According to GGA-PBEsol, cubic Ag₃CuI₄ (space group P4̄3m) has a K_0 of 37 GPa.
According to PET-OMat-S (machine-learned potential), monoclinic Zn₂SiGeN₄ (space group Pc) has a K_0 of 174 GPa.
At the PET-OMat-S (machine-learned potential) level, trigonal Sn₂CuAu (space group P3m1) shows a K_0 of 72 GPa.
According to GFN1-xTB (tight binding), orthorhombic Ga₄PAs₂Sb (space group Pmm2) has a K_0 of 59 GPa.
At the PET-OMAD-S+D3(BJ) (machine-learned potential) level, cubic ordered SrSe₀.₂₅S₀.₇₅ (space group Pm3̄m) shows a K_0 of 55 GPa.
At the rSCAN level, beta-silicon carbide shows a K_0 of 228 GPa. Experiment gives it a bulk modulus of 225 GPa (zinc blende (3C, beta), quoted earlier experiment).
According to PET-OMat-S+D3(BJ) (machine-learned potential), monoclinic Hf₃S₅Se (space group Cm) has a K_0 of 38 GPa.
At the GGA-PBE level, trigonal ZnHgCdS₃ (space group P3m1) shows a K_0 of 56 GPa.
At the SevenNet-0 (machine-learned potential) level, tetragonal Co₂KSbAs (space group I4mm) shows a K_0 of 40 GPa.
According to GGA-PBEsol, trigonal Al₃CuAg (space group P3m1) has a K_0 of 101 GPa.
According to PBE+D3, cubic ordered Mg₀.₇₅Cd₀.₂₅O (space group Pm3̄m) has a K_0 of 137 GPa.
According to PET-OMat-S+D3(BJ) (machine-learned potential), Sc2InAl3N6 (space group P31m) has a K_0 of 159 GPa.
According to PET-OMAD-S (machine-learned potential), monoclinic Ga₃InSc₄N₈ (space group P2/m) has a K_0 of 160 GPa.
At the GGA-PBEsol level, rhombohedral Li₂HCl (space group R3̄m) shows a K_0 of 33 GPa.
According to PET-OMAD-S (machine-learned potential), monoclinic AlScGaIn₃N₆ (space group Cm) has a K_0 of 149 GPa.
According to PET-MAD-S 1.6 (machine-learned potential), orthorhombic Ca₆N₂AsP (space group Pmn2₁) has a K_0 of 63 GPa.
According to MACE-MPA-0 (machine-learned potential), orthorhombic CuAuNa₆O₄ (space group Cmmm) has a K_0 of 38 GPa.
According to PET-OMat-S (machine-learned potential), monoclinic Zn₄Be₂TeS₂Se₃ (space group Cm) has a K_0 of 60 GPa.
According to GGA-PBE, AlGa3As4 (space group Pm-3m) has a K_0 of 75 GPa.
At the SevenNet-0 (machine-learned potential) level, VWN2 (space group Imm2) shows a K_0 of 324 GPa.
According to r²SCAN, cubic silver (space group Fm3̄m) has a K_0 of 104 GPa. Experiment gives it a bulk modulus of 100 GPa (approximate value).
According to GGA-PBEsol, Al3Pb (space group Pm-3m) has a K_0 of 57 GPa.
According to PET-MAD-S 1.6 (machine-learned potential), TaNbAsP (space group Imm2) has a K_0 of 167 GPa.
At the EAM (force field) level, monoclinic Pd₄Co₃ (space group C2/m) shows a K_0 of 194 GPa.
According to revPBE+D3(BJ), CsKCd2Cl6 (space group Fm-3m) has a K_0 of 32 GPa.
According to SevenNet-l3i5+D3(BJ) (machine-learned potential), tetragonal silicon diselenide (space group I4̄2d) has a K_0 of 26 GPa.
According to GGA-PBE, cubic perovskite HgCsF₃ (space group Pm3̄m) has a K_0 of 49 GPa.
According to MACE-MPA-0 (machine-learned potential), CuPt (space group P4/mmm) has a K_0 of 171 GPa.
According to GGA-PBE, cubic NiVSi (space group F4̄3m) has a K_0 of 167 GPa.
At the r2SCAN+D3(BJ) level, Zn2ScGa3O8 (space group R-3m) shows a K_0 of 190 GPa.
At the SevenNet-0 (machine-learned potential) level, rhombohedral GaYO₃ (space group R3c) shows a K_0 of 130 GPa.
At the SevenNet-0 (machine-learned potential) level, rhombohedral GdNaSSe (space group R3m) shows a K_0 of 38 GPa.